DFT results

compound; space group; system; method; remark; result; lab value
PdPtSe2; R3m; -; optB88-vdW; -; volume 21 Å³ per atom; -
V₂SSe₃; -; atomically thin sheet, on the lattice of W2SSe3; PBE; -; largest spin moment on one atom 0.861 μB; -
SnC₃O₈; C2; -; PBEsol; -; mean distance from the Sn site to its 4 nearest neighbours 2.011 Å; -
InAlAsSb; Pmm2; -; PBEsol; doubtful: it includes the strain energy of another functional's geometry; formation energy -0.2 eV per atom; -
MgZn3O4; Cm; -4.5% biaxial strain in the (100) plane; PET-OMAD-S (machine-learned potential); -; "energy relative to the unstrained cell 32.66 meV/atom; mean in-plane stress, positive in tension -10.14 GPa"; -
GaAl3N4; P3m1; +1.6% uniaxial strain along [0001], other dimensions held; LDA; -; lowest optical phonon at the zone centre (negative if imaginary) 131.2 cm⁻¹; -
MgO; F-43m; on the lattice of ZnO; r2SCAN; -; "Poisson's ratio (Hill average) 0.322; longitudinal speed of sound in a polycrystal 8.349 km/s; transverse speed of sound in a polycrystal 4.275 km/s; elastic Debye temperature 625.0 K"; "unstrained MgO (Fm-3m): Poisson's ratio 0.18 (295 K, Voigt-Reuss-Hill average of measured elastic constants), longitudinal speed of sound 9.71 km/s (298 K), Debye temperature 946 K (calorimetric, low-temperature limit); unstrained MgO (periclase, Fm-3m): transverse speed of sound 6.041 km/s (298 K, isotropic average from single crystal, ultrasonic interferometry)"
SnGe5N8; Pm; -; B3LYP; -; calculated band gap 3.4 eV; -
InGaBAs₃; P3m1; -; SevenNet-l3i5 (machine-learned potential); without LO-TO splitting; highest zone-center phonon frequency 620 cm⁻¹; -
In₆As₅N; P31m; -; r2SCAN; -; "lattice constant a 7.230 Å; lattice constant c 6.846 Å; density 5.773 g/cm³; mean distance to the nearest neighbour 2.443 Å"; -
TiTaCo₆; P4/mmm; +4.5% biaxial strain in the (100) plane; EAM (force field); -; volume 13 Å³ per atom; -
NbWMo₂S₈; Cm; +1.2% uniaxial strain along [010]; LDA; doubtful: the average over energy may be far from the value at the Fermi level itself, and can even change the other way; density of states within about 0.4 eV of the Fermi level 0.233 states/eV per atom; -
2H-aluminum phosphide; -; +2% uniaxial strain along [1-100]; HSE06@PBE; -; calculated smallest direct gap 2.925 eV; unstrained AlP (zincblende, F-43m): smallest direct gap 3.62 eV (298 K)
Pb2CdAs2; Cmc21; +3% shear strain between [100] and [001]; PBE0@PBE; -; calculated smallest direct gap 1.277 eV; -
TaRuRhCo; Pmmm; -; PBEsol; -; calculated band gap 0.0 eV; -
Sc₂Nb₂CN₃; R3̄m; -3% biaxial strain in the (0001) plane, other dimensions held; PBEsol; -; "mean distance to the nearest neighbour 2.164 Å; shortest distance from Nb to its first shell of neighbours 2.139 Å; longest distance from Nb to its first shell of neighbours 2.160 Å"; -
hcp hafnium; P6₃/mmc; -; r2SCAN; -; "lattice constant a 3.199 Å; lattice constant c 5.040 Å; density 13.27 g/cm³; mean distance to the nearest neighbour 3.124 Å"; a = 3.19, c = 5.05 Å (hcp), density 13.28 g/cm³ (298 K, from structural data)
Hf5CuSn3; P63/mcm; +1% biaxial strain in the (0001) plane; PBE; doubtful: it includes the strain energy of another functional's geometry; energy relative to the unstrained cell -7.356 meV/atom; -
Ba2CaWS6; I4/m; -1% biaxial strain in the (001) plane; PBEsol; -; "energy relative to the unstrained cell 1.567 meV/atom; mean in-plane stress, positive in tension -1.009 GPa"; -
thallium hexafluoroarsenate; R3̄; -; PBEsol; -; hole mass (harmonic mean over directions) 2.685 m_e; -
Cd₃SSeTe; P3m1; +1.5% biaxial strain in the (0001) plane; SCAN; -; volume 30 Å³ per atom; -
SiO2; Fd-3m; -; HSE06@PBE; -; calculated band gap 7.1 eV; SiO2 (amorphous, fused silica): band gap 9.0 eV (298 K)
VW₃; Cmmm; +0.8% biaxial strain in the (010) plane; r2SCAN; without LO-TO splitting; highest zone-center phonon frequency 265 cm⁻¹; -
CdCl2-type NiCl2; R-3m; -; rev-vdW-DF2; -; "shear modulus (Hill average) 16.72 GPa; Young's modulus (Hill average) 42.70 GPa; elastic constant C11 99.25 GPa; elastic constant C12 29.32 GPa; elastic constant C13 11.13 GPa; elastic constant C33 32.96 GPa"; -
GeZrO₄; P4̄m2; -; AM05; -; calculated smallest direct gap 0.964 eV; -
WMoGe₂Si₂; Cm; +2% biaxial strain in the (001) plane; PBEsol; -; "density of states within about 0.4 eV of the Fermi level 0.213 states/eV per atom; energy relative to the unstrained cell 16.85 meV/atom; mean in-plane stress, positive in tension 9.200 GPa"; -
RhPt2Pd2Au3; P2/m; -2% biaxial strain in the (001) plane; PBE; -; "longest distance from Au to its first shell of neighbours 2.945 Å; strain normal to the (001) plane 2.168 %"; -
Zn₄VN₄; P4̄3m; -; PBEsol; -; "lattice constant a 4.695 Å; density 5.914 g/cm³; mean distance to the nearest neighbour 1.994 Å; shortest distance from Zn to its first shell of neighbours 2.075 Å; longest distance from Zn to its first shell of neighbours 2.347 Å"; -
InGaN₂; Cm; -; GW (G0W0@PBE); -; calculated smallest direct gap 1.065 eV; In0.5Ga0.5N (alloy, wurtzite, P63mc): band gap 1.75 eV (film, 295 K, optical absorption)
InAl₅N₆; Cm; -1.2% biaxial strain in the (100) plane; r2SCAN; -; "energy relative to the unstrained cell 3.956 meV/atom; mean in-plane stress, positive in tension -4.576 GPa"; -
2H-tungsten diselenide; P6₃/mmc; -2.4% uniaxial strain along [0001]; B3LYP; -; calculated smallest direct gap 2.522 eV; unstrained WSe2 (2H, P63/mmc): smallest direct gap 1.73 eV
PtNi5Si3; Amm2; +2.4% biaxial strain in the (001) plane; PBEsol; doubtful; "lattice constant a 3.140 Å; lattice constant b 11.00 Å; lattice constant c 6.157 Å; shortest distance from Pt to its first shell of neighbours 2.369 Å; longest distance from Pt to its first shell of neighbours 2.371 Å"; -